* Fe2 Ni9 Sn1 (P4/mmm, No. 123): PBEsol+SOC magnetic moment 0.8 μB per atom
* PuH3 (P63/mmc): PBEsol+SOC density of states within about 0.2 eV of the Fermi level 1.341 states/eV per atom, largest spin moment on one atom 4.407 μB, largest orbital moment on one atom, in size 2.725 μB
* B2 NiMn (Pm-3m, No. 221), uniaxially strained by +2% along [001]: r²SCAN volume 12 Å³ per atom; vs measured: unstrained NiMn (Pm-3m): volume = 13.23 Å³/atom (diffraction)
* Ag1 Au6 Nb1 (C2/m, No. 12): PET-MAD-S 1.6 (machine-learned potential) volume 18 Å³ per atom